## TiAs (P63/mmc), at 7.5 GPa
DFT (PBEsol) results
average volume per atom: 15.9 Å³/atom

## triclinic ordered YAl0.5In0.5I4 (P-1)
DFT-LDA results
remark: doubtful: it includes the strain energy of another functional's geometry
E_f: -1.33 eV atom⁻¹

## orthorhombic Ba2P (Pnnm)
DFT (PBEsol) results
lowest ω_opt(Γ) (< 0 if imaginary): 14.34 cm⁻¹

## rhombohedral CuFeSr2O6 (R-3), same cell size and shape as Sr2FeAuO6
DFT (PBEsol) results
average nearest-neighbor distance: 2.057 Å
mean distance d_avg of the 6 nearest atoms from the Cu site: 2.037 Å

## MoPt3 (Pm-3m)
r2SCAN+SOC results
theoretical electronic band gap: 0.00 eV

## K3BO3 (P63/m)
DFT-LDA results
theoretical electronic band gap: 1.43 eV

## BaSrSe2O6 (R-3)
r2SCAN+D3(BJ)-ATM results
theoretical Eg (direct): 4.989 eV

## orthorhombic Ga4PNSb2 (Amm2)
r2SCAN meta-GGA results
near-Fermi-level density of states (DOS, window half-width ≈ 0.2 eV): 0.271 states/eV per atom

## trigonal ScRbGeCl6 (P312)
GAM results
average volume per atom: 32.0 Å³/atom

## cubic Sr3AsBr3 (Pm-3m)
optB88-vdW results
E_f: -2.29 eV atom⁻¹

## cubic GaCuLaSc (F-43m)
DFT (PBEsol) results
bulk modulus K: 71 GPa

## MoIr (P4/mmm), on the lattice of VIr
r2SCAN meta-GGA results
average nearest-neighbor distance: 2.657 Å
mean distance d_avg of the 12 nearest atoms from the Mo site: 2.685 Å

## monoclinic SnSi3GeO9 (C2)
DFT (PBEsol) results
theoretical electronic band gap: 3.59 eV

## tetragonal Al5AgTaTi (P4/mmm)
optB88-vdW results
near-Fermi-level density of states (DOS, window half-width ≈ 0.2 eV): 0.731 states/eV per atom

## orthorhombic LiC (Immm)
HSE06 hybrid DFT results
density ρ: 1.357 g cm⁻³
average nearest-neighbor distance: 1.718 Å
length of lattice vector a: 3.611 Å
length of lattice vector b: 4.808 Å
c-axis length: 5.342 Å
mean distance d_avg of the 6 nearest atoms from the Li site: 2.308 Å
measured: density = 1.3 g/cm³ (orthorhombic), a = 3.652, b = 4.831, c = 5.434 Å (diffraction, on the paper's own axes)

## orthorhombic Ga2RhMg3 (Immm), -2% strain applied along the [100] axis
MACE-MPA-0 (machine-learned potential) results
remark: doubtful: it relaxed to a cell whose proportions differ from the given one's by over 8%
E_strained − E_unstrained: 1.497 meV atom⁻¹
uniaxial stress σ (positive in tension): -1.390 GPa